First-principles data

Task: estimate the HSE06 result for trigonal NaLa2NS2 (P-3m1, #164).
Answer: computed band gap 2.1 eV

Task: estimate the r2SCAN result for trigonal CuCr2As2S4 (P3m1, #156).
Answer: net magnetic moment 0.0 μB/atom

Task: estimate the r2SCAN result for Mn2Co6Al7Pb (P4/nmm).
Answer: net magnetic moment 0.0 μB/atom

Task: estimate the HSE06 result for monoclinic silver aluminum oxide (AgAl4O7) (C2/m, #12).
Answer: computed least direct gap 1.54 eV

Q: What does r2SCAN give for orthorhombic Cs2Ga2O(BO3)2 (C2221, #20)?
A: The formation energy is -2.3 eV/atom.

In experiments on AgAlS2 (P3m1), the volume is 18.14 Å³/atom (diffraction).
Q: What does r2SCAN+rVV10 give for orthorhombic AgAlS2 (silver thioaluminate) (Pmc21, #26)?
A: The volume is 21 Å³/atom.

Q: What does r2SCAN+rVV10 give for rhombohedral Y2TeSe (R-3m, #166)?
A: The shear modulus is 33 GPa and the Young's modulus is 86 GPa.

Task: estimate the HSE06 result for rhombohedral Ca3Ga2As2S2 (R-3m, #166).
Answer: computed least direct gap 1.52 eV and computed band gap with spin-orbit coupling 1.38 eV